{"formula": "CaHfTe3", "sg": "Pnma", "xc": "HSE06 hybrid DFT", "calculated bandgap [eV]": 0.71}
{"formula": "Ga2PSb", "sg": "I-42d", "xc": "DFT-LDA", "calculated bandgap [eV]": 0.84}
{"formula": "H1 Si1", "sg": "P-3m1", "case": "2D sheet, 4L", "xc": "r2SCAN+D3(BJ)", "calculated bandgap [eV]": 2.31}
{"formula": "In", "case": "slab cut parallel to the (10-11) plane, thickness ~12 Å, Sb replacing the outermost In atoms", "xc": "PBE+rVV10L", "calculated bandgap [eV]": 0.00}
{"formula": "Cd1 O3 Se1", "sg": "Pnma", "xc": "DFT-LDA", "calculated bandgap [eV]": 3.10}
{"formula": "rock-salt CsF(110) surface", "case": "17.1 Å slab", "xc": "HSE06 hybrid DFT", "calculated bandgap [eV]": 5.73, "measured": "bulk CsF (NaCl structure, Fm-3m): band gap = 9.8 eV"}
{"formula": "HfTiO4", "sg": "I-4m2", "xc": "DFT (PBEsol)", "calculated bandgap [eV]": 2.22, "measured": "HfTiO4 (orthorhombic, Pbcn): optical gap = 3.42 eV (film, annealed, indirect allowed transition, XPS Hf:Ti 0.38:0.62, optical absorption)"}
{"formula": "Al3 Ru2(001) surface", "sg": "I4/mmm", "case": "14.3 Å slab", "xc": "DFT-LDA", "calculated bandgap [eV]": 0.00}
{"formula": "cubic SrF2", "sg": "Fm-3m", "xc": "HSE06@PBE", "calculated bandgap [eV]": 9.03}
{"formula": "rock-salt RbF", "sg": "Fm-3m", "xc": "HSE06@PBE", "calculated bandgap [eV]": 7.77, "measured": "band gap = 10.35 eV (NaCl structure)"}
{"formula": "GeO2", "case": "(101) film, about 7 Å thick, with S for the outermost O", "xc": "PBE0@PBE", "calculated bandgap [eV]": 2.63}
{"formula": "rhombohedral Bi2Se3", "sg": "R-3m", "case": "sheet, 3 layers", "xc": "HSE06@PBE", "calculated bandgap [eV]": 0.71, "measured": "Bi2Se3 (tetradymite-type, 2 quintuple layers, R-3m): optical gap = 0.8 eV (few layers, film, 2 layers, optical absorption)"}
{"formula": "Cd1 Si2 Ti1 Y1", "sg": "P3m1", "xc": "r2SCAN meta-GGA", "calculated bandgap [eV]": 0.00}
{"formula": "K1 Rb1 S3(100) surface", "sg": "Cmc21", "case": "11.0 Å slab", "xc": "DFT (PBEsol)", "calculated bandgap [eV]": 1.42}
{"formula": "ordered Sc0.75In0.25N(100) surface", "sg": "I4/mmm", "case": "9.0 Å slab", "xc": "DFT (PBEsol)", "calculated bandgap [eV]": 1.26}
{"formula": "ordered CdSe0.5Te0.5", "sg": "P3m1", "xc": "HSE06 hybrid DFT", "calculated bandgap [eV]": 1.10}
{"formula": "As2 Mo1 Nb1(11-20) surface", "sg": "P-6m2", "case": "7.9 Å slab", "xc": "DFT (PBEsol)", "calculated bandgap [eV]": 0.00}
{"formula": "CsSnI2Br perovskite", "sg": "P4/mmm", "xc": "r2SCAN meta-GGA", "calculated bandgap [eV]": 0.48, "measured": "CsSnI2Br (phase not stated): optical gap = 1.37 eV (Tauc plot)"}
{"formula": "Ag1 Al1 S1 Se1", "sg": "Cc", "xc": "HSE03", "calculated bandgap [eV]": 2.34}
{"formula": "As3 Ga2 In2 P1", "sg": "C2", "xc": "HSE06 hybrid DFT", "calculated bandgap [eV]": 0.79}
{"formula": "Bi1 Sb1 Se2 Te1", "sg": "R3m", "case": "2D sheet, 2L", "xc": "r2SCAN+D4", "calculated bandgap [eV]": 0.80, "measured": "bulk Bi1 Sb1 Se2 Te1 (phase not stated): band gap = 0.3 eV (single crystal, approximate, bulk gap of topological insulator)"}
{"formula": "Au", "case": "slab cut parallel to the (110) plane, thickness ~13 Å, Pt replacing the outermost Au atoms", "xc": "DFT (PBE)", "calculated bandgap [eV]": 0.00}
{"formula": "Ge1 Hg1 Se2(100) surface", "sg": "Pmn21", "case": "3.9 Å slab", "xc": "HSE06 hybrid DFT", "remark": "doubtful", "calculated bandgap [eV]": 0.81}
{"formula": "Mn1 Si2(101) surface", "sg": "I4/mcm", "case": "9.0 Å slab", "xc": "r2SCAN meta-GGA", "remark": "doubtful", "calculated bandgap [eV]": 0.00}